TaLaO4 in C2/c; r²SCAN, at 300 K with vibrations; r2SCAN volume at 300 K including vibrational effects 13.99 Å³/atom; vs experiment: TaLaO4 (Cmc21): volume 13.63 Å³/atom (diffraction)
Pd16B3 in C2/c; r²SCAN, at 300 K with vibrations; r2SCAN volume at 300 K including vibrational effects 14.07 Å³/atom
PON in I-43m; r²SCAN, at 300 K with vibrations; r2SCAN volume at 300 K including vibrational effects 18.45 Å³/atom
spinel Co2MgO4; r²SCAN, at 300 K with vibrations; r2SCAN volume at 300 K including vibrational effects 9.52 Å³/atom
SiOS in I-43m; r²SCAN, at 300 K with vibrations; r2SCAN volume at 300 K including vibrational effects 24.92 Å³/atom
InRaO3 in Pm-3m; r²SCAN, at 300 K with vibrations; r2SCAN volume at 300 K including vibrational effects 15.90 Å³/atom
PtCaO3 in R-3; r²SCAN, at 300 K with vibrations; r2SCAN volume at 300 K including vibrational effects 12.86 Å³/atom; vs experiment: PtCaO3 (Cmcm): volume 11.40 Å³/atom (diffraction)
InSc2S4 in Fd-3m; r²SCAN, at 300 K with vibrations; r2SCAN volume at 300 K including vibrational effects 22.97 Å³/atom
takedaite (Ca3B2O6); r²SCAN, at 300 K with vibrations; r2SCAN volume at 300 K including vibrational effects 11.72 Å³/atom; vs experiment: volume 11.59 Å³/atom (diffraction)
La4BaSi3O13 in P63; r²SCAN, at 300 K with vibrations; r2SCAN volume at 300 K including vibrational effects 14.62 Å³/atom
NaC3 in P-3m1; r²SCAN+rVV10, at 300 K with vibrations; r2SCAN volume at 300 K including vibrational effects 15.70 Å³/atom
ZnNi3 in Pm-3m; r²SCAN, at 300 K with vibrations; r2SCAN volume at 300 K including vibrational effects 11.16 Å³/atom